DFT results

half-Heusler YPdBi (+3% uniaxial strain along [110]) was studied in r²SCAN, where its atomic volume equals 25.3 Å³ per atom. Within PBE, ZnAl$_{6}$SiN$_{8}$ [Pm] (-0.75% biaxial strain in the (010) plane) is found to have a distance from zinc to the furthest atom in its first coordination sphere of 2.080 Å and a (010) out-of-plane strain of 0.495 %. Within r2SCAN+rVV10, ZnSn2GeO4 [Cm] (remark: doubtful: it includes the strain energy of another functional's geometry) is found to have a ΔH$_{f}$ of -1.24 eV per atom. Within PBEsol, CdMg$_{3}$SSe$_{3}$ [R3m] is found to have a frequency of the lowest Γ-point optical mode (negative values denote imaginary frequencies) of 58.70 cm^-1, a relative permittivity ε$_{r}$ (electronic contribution, averaged over directions) of 5.124, a static refractive index n(0) averaged over directions of 2.264 and a linear birefringence (e-ray index minus o-ray index) of -0.019. Within r²SCAN, AlSb [F-43m] is found to have an atomic volume of 29.5 Å³ per atom. In the lab, it shows a volume of 28.86 Å³/atom (diffraction). TlIn2P3 [P3m1] (+1.5% uniaxial strain along [1-100]) was studied in SevenNet-l3i5 (machine-learned potential) (remark: without LO-TO splitting), where its maximum zone-center phonon frequency (no LO-TO splitting) equals 325 cm^-1. AgSbCl$_{4}$ [C2/m] (+3% biaxial strain in the (100) plane, other dimensions held) was studied in PBE+D3(BJ), where its electron band mass equals 0.81 mₑ. Within SCAN, MoO$_{2}$ [Fm$\bar{3}$m] (remark: doubtful: it includes the strain energy of another functional's geometry) is found to have a total energy with respect to the Fd$\bar{3}$m structure of -354.7 meV atom⁻¹. A15 V$_{3}$Co was studied in MACE-MPA-0 (machine-learned potential), where its atomic volume equals 12.4 Å³ per atom. Within PBEsol, In$_{4}$PSb$_{3}$ [P$\bar{4}$m2] is found to have a ΔH$_{f}$ of -0.08 eV per atom. Within PBE+D3(BJ), In3GaSe2S2 [P3m1] (-4.5% biaxial strain in the (0001) plane) is found to have an energy relative to the unstrained structure of 34.31 meV atom⁻¹ and an average in-plane stress (tensile positive) of -4.884 GPa. Within PBEsol, trechmannite (AgAsS$_{2}$) (-2% biaxial strain in the (0001) plane) is found to have an energy relative to the unstrained structure of 2.646 meV atom⁻¹ and an average in-plane stress (tensile positive) of -1.004 GPa. LaPd5 [P6/mmm] was studied in PBEsol, where its atomic volume equals 18.0 Å³ per atom. When it is measured, the volume is 17.97 Å³/atom (diffraction). CsCl-type RuAl was studied in PBE, where its atomic volume equals 13.6 Å³ per atom. In experiments on it, the volume is 13.39 Å³/atom (diffraction). IrO$_{2}$ [P4$_{2}$/mnm] (+2% uniaxial strain along [001], other dimensions held) was studied in PET-OMAD-S (machine-learned potential) (remark: without LO-TO splitting), where its maximum zone-center phonon frequency (no LO-TO splitting) equals 749 cm^-1. Measurements on unstrained IrO2 (rutile, P42/mnm) find a highest zone-centre phonon of 752 cm⁻¹ (A1g, highest of Raman-active modes only, Raman scattering). wurtzite ZnS (started as wurtzite) was studied in PBE, where its total energy with respect to the R3m structure equals 1.58 meV atom⁻¹. Within HSE06, α-BiB3O6 [C2] (+2.25% biaxial strain in the (100) plane) is found to have a theoretical band gap E$_{g}$ of 5.26 eV. In the lab, unstrained BiB3O6 (C2) shows a band gap of 4.55 eV (single crystal). Within LDA, Sr2NbWO6 [P4/m] (at 4 GPa) is found to have an atomic volume of 12.0 Å³ per atom. Sr$_{2}$CaWO$_{6}$ [Pmmn] was studied in PBE (remark: doubtful: it includes the strain energy of another functional's geometry), where its ΔH$_{f}$ equals -2.78 eV per atom. In$_{2}$SbI [P6$_{3}$mc] was studied in PET-OMat-S+D3(BJ) (machine-learned potential), where its atomic volume equals 40.0 Å³ per atom. AgGaSeTe [Cc] (-2.4% biaxial strain in the (001) plane) was studied in GLLB-SC, where its direction-averaged hole mass m$_{h}$ (harmonic mean) equals 0.167 mₑ. Within PBEsol, Ti$_{2}$NbMoAl$_{12}$ [Pmmm] (-1.5% biaxial strain in the (100) plane) is found to have an atomic volume of 15.1 Å³ per atom. Al$_{3}$P$_{2}$As [I$\bar{4}$m2] (on the lattice of Ga3P2As) was studied in GW (G₀W₀@PBE), where its theoretical band gap E$_{g}$ equals 2.14 eV. Within r²SCAN, gamma-Ge$_{2}$SiN$_{4}$ (remark: doubtful: it includes the strain energy of another functional's geometry) is found to have an energy relative to the Imma phase (form 1) of 77.42 meV atom⁻¹. Within PET-MAD-S 1.6 (machine-learned potential), Cs2AuAsCl6 [P4/mmm] is found to have a bulk elastic modulus of 27 GPa. MoCo$_{2}$NiSi$_{8}$ [R3m] was studied in PBE, where its mass per unit volume equals 5.014 g/cm3, its nearest-neighbor distance averaged over all atoms equals 2.312 Å, its unit cell dimension a equals 3.723 Å, its unit cell dimension c equals 41.15 Å and its mean distance between the molybdenum site and the 8 closest atoms equals 2.608 Å. Sc$_{2}$InN$_{3}$ [C2/m] (+2.4% biaxial strain in the (001) plane) was studied in PBEsol, where its theoretical band gap E$_{g}$ equals 0.88 eV. TiTaGeSi$_{3}$ [C2] (at 1.5 GPa) was studied in PBEsol, where its distance from tantalum to the furthest atom in its first coordination sphere equals 2.825 Å and its relative volume variation equals -0.886 %. Within PBEsol, Ga$_{5}$AlP$_{3}$As$_{3}$ [Pmm2] (+2% uniaxial strain along [001]) is found to have a direction-averaged hole mass m$_{h}$ (harmonic mean) of 0.164 mₑ, an energy relative to the unstrained structure of 2.242 meV atom⁻¹ and a uniaxial tensile stress (negative in compression) of 1.780 GPa. TaNb3As2P2 [Pmm2] (-3.6% biaxial strain in the (001) plane) was studied in r²SCAN, where its energy relative to the unstrained structure equals 51.52 meV atom⁻¹ and its average in-plane stress (tensile positive) equals -13.86 GPa. BiPTe2 [P3m1] was studied in PBE+D3(BJ), where its frequency of the lowest Γ-point optical mode (negative values denote imaginary frequencies) equals 22.47 cm^-1. Within r²SCAN, ZrTa$_{2}$C$_{3}$ [P2/m] is found to have an atomic volume of 11.7 Å³ per atom.